{"formula": "rhombohedral Sr3Lu4O9", "sg": "R3, no. 146", "case": "at T = 300 K", "xc": "DFT (r2SCAN)", "lattice thermal conductivity (k_L) [W m-1 K-1]": 4.0, "isotopically pure κ_ph [W m-1 K-1]": 4.0, "lattice thermal conductivity at a grain size of 100 nm [W m-1 K-1]": 2.5, "lattice component of thermal diffusivity [mm²/s]": 1.8, "heat capacity at constant volume (C_v) [MJ/(m³ K)]": 2.28, "heat-capacity-weighted relative anharmonic linewidth (% of phonon frequency)": 3.2}
{"formula": "rhombohedral GST124", "sg": "R3m, no. 160", "case": "at T = 300 K", "xc": "r²SCAN+rVV10", "κ_L along a [W m-1 K-1]": 1.8, "phonon thermal conductivity along b [W m-1 K-1]": 1.8, "lattice part of the thermal conductivity along c [W m-1 K-1]": 0.50, "observed": "GeSb2Te4 (alloy, R-3m): thermal conductivity 1.4 W/(m K) (in the basal plane, 300 K, less the electrons' part, total conductivity less Wiedemann-Franz electronic part), thermal conductivity 0.4 W/(m K) (along c, 300 K, less the electrons' part, total conductivity less Wiedemann-Franz electronic part)"}
{"formula": "orthorhombic Y3GaS6", "sg": "Cmc21, no. 36", "case": "at T = 600 K", "xc": "DFT (r2SCAN)", "κ_L along a [W m-1 K-1]": 2.0, "phonon thermal conductivity along b [W m-1 K-1]": 1.5, "lattice part of the thermal conductivity along c [W m-1 K-1]": 2.1}
{"formula": "orthorhombic AgBi2RuO8", "sg": "Cmmm, no. 65", "case": "at T = 300 K", "xc": "DFT (r2SCAN)", "remark": "metallic, and in good metals electrons carry most of the heat; the lattice part leaves out scattering by electrons, so may be too high", "lattice thermal conductivity (k_L) [W m-1 K-1]": 7.7, "isotopically pure κ_ph [W m-1 K-1]": 7.8, "lattice thermal conductivity at a grain size of 100 nm [W m-1 K-1]": 5.4, "lattice component of thermal diffusivity [mm²/s]": 3.0, "heat capacity at constant volume (C_v) [MJ/(m³ K)]": 2.61, "heat-capacity-weighted relative anharmonic linewidth (% of phonon frequency)": 2.6}
{"formula": "trigonal Li3GdP2", "sg": "P-3m1, no. 164", "case": "at T = 600 K", "xc": "DFT (r2SCAN)", "κ_L along a [W m-1 K-1]": 2.2, "phonon thermal conductivity along b [W m-1 K-1]": 2.2, "lattice part of the thermal conductivity along c [W m-1 K-1]": 1.8}
{"formula": "orthorhombic GdY3V4O16", "sg": "C222, no. 21", "case": "at T = 300 K", "xc": "DFT (r2SCAN)", "lattice thermal conductivity (k_L) [W m-1 K-1]": 6.6, "isotopically pure κ_ph [W m-1 K-1]": 6.7, "lattice thermal conductivity at a grain size of 100 nm [W m-1 K-1]": 4.8, "lattice component of thermal diffusivity [mm²/s]": 2.9, "heat capacity at constant volume (C_v) [MJ/(m³ K)]": 2.29, "heat-capacity-weighted relative anharmonic linewidth (% of phonon frequency)": 2.1}
{"formula": "monoclinic Ba2SrY2Cu2PtO10", "sg": "C2/m, no. 12", "case": "at T = 600 K", "xc": "DFT (r2SCAN)", "lattice thermal conductivity (k_L) [W m-1 K-1]": 2.1, "isotopically pure κ_ph [W m-1 K-1]": 2.1, "lattice thermal conductivity at a grain size of 100 nm [W m-1 K-1]": 1.8, "lattice component of thermal diffusivity [mm²/s]": 0.75, "heat capacity at constant volume (C_v) [MJ/(m³ K)]": 2.80, "heat-capacity-weighted relative anharmonic linewidth (% of phonon frequency)": 4.6}
{"formula": "Ga3O3(PO4)", "sg": "R3m", "case": "at 300 K", "xc": "DFT (r2SCAN)", "κ_L along a [W m-1 K-1]": 6.5, "phonon thermal conductivity along b [W m-1 K-1]": 6.5, "lattice part of the thermal conductivity along c [W m-1 K-1]": 5.9}
{"formula": "Mg2ZnRuO6", "sg": "R3", "case": "at 600 K", "xc": "DFT (r2SCAN)", "lattice thermal conductivity (k_L) [W m-1 K-1]": 1.7, "isotopically pure κ_ph [W m-1 K-1]": 1.7, "lattice thermal conductivity at a grain size of 100 nm [W m-1 K-1]": 1.6, "lattice component of thermal diffusivity [mm²/s]": 0.46, "heat capacity at constant volume (C_v) [MJ/(m³ K)]": 3.71, "heat-capacity-weighted relative anharmonic linewidth (% of phonon frequency)": 6.8}
{"formula": "In2Ga4O9", "sg": "P-3c1", "case": "at 300 K", "xc": "DFT (r2SCAN)", "lattice thermal conductivity (k_L) [W m-1 K-1]": 7.2, "isotopically pure κ_ph [W m-1 K-1]": 7.2, "lattice thermal conductivity at a grain size of 100 nm [W m-1 K-1]": 4.7, "lattice component of thermal diffusivity [mm²/s]": 2.4, "heat capacity at constant volume (C_v) [MJ/(m³ K)]": 2.98, "heat-capacity-weighted relative anharmonic linewidth (% of phonon frequency)": 2.3}
{"formula": "SrHo2S4", "sg": "Pnma", "case": "at 600 K", "xc": "DFT (r2SCAN)", "lattice thermal conductivity (k_L) [W m-1 K-1]": 1.3, "isotopically pure κ_ph [W m-1 K-1]": 1.3, "lattice thermal conductivity at a grain size of 100 nm [W m-1 K-1]": 1.0, "lattice component of thermal diffusivity [mm²/s]": 0.76, "heat capacity at constant volume (C_v) [MJ/(m³ K)]": 1.68, "heat-capacity-weighted relative anharmonic linewidth (% of phonon frequency)": 4.7}
{"formula": "monoclinic Y2MgMnO6", "sg": "P21/c, no. 14", "case": "at T = 300 K", "xc": "r²SCAN+U", "lattice thermal conductivity (k_L) [W m-1 K-1]": 7.2, "isotopically pure κ_ph [W m-1 K-1]": 7.2, "lattice thermal conductivity at a grain size of 100 nm [W m-1 K-1]": 4.5, "lattice component of thermal diffusivity [mm²/s]": 2.5, "heat capacity at constant volume (C_v) [MJ/(m³ K)]": 2.88, "heat-capacity-weighted relative anharmonic linewidth (% of phonon frequency)": 1.6}
{"formula": "orthorhombic Zn2PdO4", "sg": "Imma, no. 74", "case": "at T = 600 K", "xc": "DFT (r2SCAN)", "lattice thermal conductivity (k_L) [W m-1 K-1]": 7.4, "isotopically pure κ_ph [W m-1 K-1]": 7.4, "lattice thermal conductivity at a grain size of 100 nm [W m-1 K-1]": 4.6, "lattice component of thermal diffusivity [mm²/s]": 2.1, "heat capacity at constant volume (C_v) [MJ/(m³ K)]": 3.51, "heat-capacity-weighted relative anharmonic linewidth (% of phonon frequency)": 3.4}
{"formula": "AuGaO2", "sg": "R-3m", "case": "at 300 K", "xc": "DFT (r2SCAN)", "lattice thermal conductivity (k_L) [W m-1 K-1]": 23, "isotopically pure κ_ph [W m-1 K-1]": 23, "lattice thermal conductivity at a grain size of 100 nm [W m-1 K-1]": 13, "lattice component of thermal diffusivity [mm²/s]": 8.4, "heat capacity at constant volume (C_v) [MJ/(m³ K)]": 2.74, "heat-capacity-weighted relative anharmonic linewidth (% of phonon frequency)": 1.4}
{"formula": "rhombohedral FeCrO3", "sg": "R-3, no. 148", "case": "at T = 600 K", "xc": "r²SCAN+U", "lattice thermal conductivity (k_L) [W m-1 K-1]": 7.4, "isotopically pure κ_ph [W m-1 K-1]": 7.4, "lattice thermal conductivity at a grain size of 100 nm [W m-1 K-1]": 5.3, "lattice component of thermal diffusivity [mm²/s]": 1.9, "heat capacity at constant volume (C_v) [MJ/(m³ K)]": 3.84, "heat-capacity-weighted relative anharmonic linewidth (% of phonon frequency)": 2.7}
{"formula": "trigonal BaSnTeO6", "sg": "P-31c, no. 163", "case": "at T = 300 K", "xc": "DFT (r2SCAN)", "lattice thermal conductivity (k_L) [W m-1 K-1]": 6.2, "isotopically pure κ_ph [W m-1 K-1]": 6.3, "lattice thermal conductivity at a grain size of 100 nm [W m-1 K-1]": 4.6, "lattice component of thermal diffusivity [mm²/s]": 3.2, "heat capacity at constant volume (C_v) [MJ/(m³ K)]": 1.96, "heat-capacity-weighted relative anharmonic linewidth (% of phonon frequency)": 1.1}
{"formula": "monoclinic K2SrZn2O4", "sg": "C2/m, no. 12", "case": "at T = 300 K", "xc": "DFT (r2SCAN)", "κ_L along a [W m-1 K-1]": 1.9, "phonon thermal conductivity along b [W m-1 K-1]": 2.8, "lattice part of the thermal conductivity along c [W m-1 K-1]": 2.9}
{"formula": "Ca2Fe2O5", "sg": "Pnma", "case": "at 300 K", "xc": "r²SCAN+U", "lattice thermal conductivity (k_L) [W m-1 K-1]": 3.6, "isotopically pure κ_ph [W m-1 K-1]": 3.6, "lattice thermal conductivity at a grain size of 100 nm [W m-1 K-1]": 2.7, "lattice component of thermal diffusivity [mm²/s]": 1.4, "heat capacity at constant volume (C_v) [MJ/(m³ K)]": 2.66, "heat-capacity-weighted relative anharmonic linewidth (% of phonon frequency)": 3.4}
{"formula": "rhombohedral Zn3ScAlO6", "sg": "R3m, no. 160", "case": "at T = 300 K", "xc": "DFT (r2SCAN)", "κ_L along a [W m-1 K-1]": 27, "phonon thermal conductivity along b [W m-1 K-1]": 27, "lattice part of the thermal conductivity along c [W m-1 K-1]": 11}
{"formula": "monoclinic V5Se4", "sg": "C2/m, no. 12", "case": "at T = 300 K", "xc": "DFT (r2SCAN)", "remark": "metallic, and in good metals electrons carry most of the heat; the lattice part leaves out scattering by electrons, so may be too high", "κ_L along a [W m-1 K-1]": 5.0, "phonon thermal conductivity along b [W m-1 K-1]": 11, "lattice part of the thermal conductivity along c [W m-1 K-1]": 5.7}
{"formula": "cubic ZnIr2S4", "sg": "Fd-3m, no. 227", "case": "at T = 300 K", "xc": "DFT (r2SCAN)", "lattice thermal conductivity (k_L) [W m-1 K-1]": 30, "isotopically pure κ_ph [W m-1 K-1]": 31, "lattice thermal conductivity at a grain size of 100 nm [W m-1 K-1]": 9.8, "lattice component of thermal diffusivity [mm²/s]": 15, "heat capacity at constant volume (C_v) [MJ/(m³ K)]": 2.03, "heat-capacity-weighted relative anharmonic linewidth (% of phonon frequency)": 0.38}
{"formula": "B20 CoSi", "sg": "P213", "case": "at 600 K", "xc": "DFT (r2SCAN)", "lattice thermal conductivity (k_L) [W m-1 K-1]": 7.3, "isotopically pure κ_ph [W m-1 K-1]": 7.3, "lattice thermal conductivity at a grain size of 100 nm [W m-1 K-1]": 5.9, "lattice component of thermal diffusivity [mm²/s]": 1.9, "heat capacity at constant volume (C_v) [MJ/(m³ K)]": 3.77, "heat-capacity-weighted relative anharmonic linewidth (% of phonon frequency)": 1.6}
{"formula": "monoclinic Na4Cd2Si3O10", "sg": "C2/c, no. 15", "case": "at T = 300 K", "xc": "DFT (r2SCAN)", "lattice thermal conductivity (k_L) [W m-1 K-1]": 2.3, "isotopically pure κ_ph [W m-1 K-1]": 2.3, "lattice thermal conductivity at a grain size of 100 nm [W m-1 K-1]": 1.8, "lattice component of thermal diffusivity [mm²/s]": 0.99, "heat capacity at constant volume (C_v) [MJ/(m³ K)]": 2.29, "heat-capacity-weighted relative anharmonic linewidth (% of phonon frequency)": 3.1}
{"formula": "calcium ferrite-type CaAl2O4", "case": "at T = 300 K", "xc": "DFT (r2SCAN)", "κ_L along a [W m-1 K-1]": 11, "phonon thermal conductivity along b [W m-1 K-1]": 22, "lattice part of the thermal conductivity along c [W m-1 K-1]": 9.7}
{"formula": "CaY2Te4", "sg": "P2/m", "case": "at 300 K", "xc": "r²SCAN+rVV10", "κ_L along a [W m-1 K-1]": 3.8, "phonon thermal conductivity along b [W m-1 K-1]": 4.7, "lattice part of the thermal conductivity along c [W m-1 K-1]": 2.8}
{"formula": "orthorhombic CoVO4", "sg": "Cmcm, no. 63", "case": "at T = 300 K", "xc": "r²SCAN+U", "κ_L along a [W m-1 K-1]": 33, "phonon thermal conductivity along b [W m-1 K-1]": 33, "lattice part of the thermal conductivity along c [W m-1 K-1]": 40}
{"formula": "monoclinic Ag2PdCr2S6", "sg": "C2/m, no. 12", "case": "at T = 300 K", "xc": "DFT (r2SCAN)", "κ_L along a [W m-1 K-1]": 6.1, "phonon thermal conductivity along b [W m-1 K-1]": 5.6, "lattice part of the thermal conductivity along c [W m-1 K-1]": 4.5}
{"formula": "tetragonal ordered AlAs0.5P0.5", "sg": "P-4m2, no. 115", "case": "at T = 300 K", "xc": "DFT (r2SCAN)", "lattice thermal conductivity (k_L) [W m-1 K-1]": 64, "isotopically pure κ_ph [W m-1 K-1]": 64, "lattice thermal conductivity at a grain size of 100 nm [W m-1 K-1]": 21, "lattice component of thermal diffusivity [mm²/s]": 39, "heat capacity at constant volume (C_v) [MJ/(m³ K)]": 1.63, "heat-capacity-weighted relative anharmonic linewidth (% of phonon frequency)": 0.34}
{"formula": "BaZnOTe", "sg": "P63mc", "case": "at 300 K", "xc": "r²SCAN+rVV10", "κ_L along a [W m-1 K-1]": 6.0, "phonon thermal conductivity along b [W m-1 K-1]": 6.0, "lattice part of the thermal conductivity along c [W m-1 K-1]": 2.7}
{"formula": "Ag2CdP2S6", "sg": "C2/c", "case": "at 300 K", "xc": "r²SCAN+rVV10", "κ_L along a [W m-1 K-1]": 1.5}
{"formula": "NiIrF6", "sg": "R-3", "case": "at 600 K", "xc": "r²SCAN+U", "lattice thermal conductivity (k_L) [W m-1 K-1]": 5.0, "isotopically pure κ_ph [W m-1 K-1]": 5.0, "lattice thermal conductivity at a grain size of 100 nm [W m-1 K-1]": 4.1, "lattice component of thermal diffusivity [mm²/s]": 1.5, "heat capacity at constant volume (C_v) [MJ/(m³ K)]": 3.24, "heat-capacity-weighted relative anharmonic linewidth (% of phonon frequency)": 6.2}
{"formula": "orthorhombic cadmium sulfide", "sg": "Pmmn, no. 59", "case": "at T = 300 K", "xc": "r²SCAN+rVV10", "κ_L along a [W m-1 K-1]": 3.3, "phonon thermal conductivity along b [W m-1 K-1]": 1.9, "lattice part of the thermal conductivity along c [W m-1 K-1]": 1.4, "observed": "CdS (greenockite, P63mc): thermal conductivity 14 W/(m K) (in the basal plane); CdS (phase not stated): thermal conductivity 20 W/(m K) (along c, 300 K, impurities at least 1e16 cm-3)"}